[r2SCAN+rVV10] BaP3 (C2/m, no. 12): volume = 24.6 Å³ per atom
[r2SCAN+U] gallium niobate (GaNbO4) (Cm, no. 8): volume = 12.7 Å³ per atom [observed: GaNbO4 (C2): volume 12.59 Å³/atom (diffraction)]
[DFT (PBE)] μ-W6Co7: energy of formation = -0.05 eV per atom
[r2SCANh] MnVF6 (R-3, no. 148): energy of formation = -3.18 eV per atom